Crystal, Symmetry, System, Method, Remark, Result, experiment
PtSSe, R-3m, +5.4% shear strain between [1-100] and [0001], sX-LDA, doubtful: the gap is so narrow that the bands may be crossed or inverted, calculated smallest direct gap 0.882 eV, -
zinc-blende boron phosphide, -, -3.6% axial strain in the [001] direction, r2SCANh, -, "calculated smallest direct gap 3.818 eV; energy relative to the unstrained cell 16.49 meV/atom; uniaxial stress, positive in tension -12.37 GPa", "BP (F-43m): smallest direct gap = 4.25 eV (film, photo- and electroreflectance)"
rhombohedral RbRhO₂, R3̄m, -, rMGGAC, -, calculated smallest direct gap 2.506 eV, -
orthorhombic Ga₆P₅As, Pmm2, -, HSE06, -, calculated smallest direct gap 2.186 eV, -
tetragonal magnesium boron nitride (Mg₃BN₃), P4/mmm, at 8 GPa, WC, -, calculated smallest direct gap 0.431 eV, -
cubic Ge₆SiO₈, F4̄3m, constrained to the Sn₆SiO₈ lattice, sX-LDA, -, calculated smallest direct gap 3.541 eV, -
rhombohedral Mg₃Pb₄S₇, R3̄m, +0.75% axial strain in the [0001] direction, HSE06, -, calculated smallest direct gap 1.431 eV, -
hexagonal SiSn, P6̄m2, "(0001) biaxial strain, ε = +1.6%", HSE06, -, "calculated smallest direct gap 0.461 eV; energy relative to the unstrained cell 7.050 meV/atom; mean in-plane stress, positive in tension 2.438 GPa", -
Sn7STe6, R-3m, -, r2SCANh, -, calculated smallest direct gap 0.281 eV, -
Mg2CdZn2Te5, I-4m2, -, HSE06, -, calculated smallest direct gap 2.244 eV; hole mass (harmonic mean over directions) 0.354 m_e; shear modulus (Hill average) 17.05 GPa; Young's modulus (Hill average) 44.95 GPa; elastic constant C11 68.35 GPa; elastic constant C12 20.77 GPa, -
rhombohedral cadmium cyanamide (CdCN₂), R3̄m, -, HSE03, -, calculated smallest direct gap 3.460 eV, -
rhombohedral BaB₂SiO₆, R3̄, -, r²SCAN, -, calculated smallest direct gap 5.520 eV, -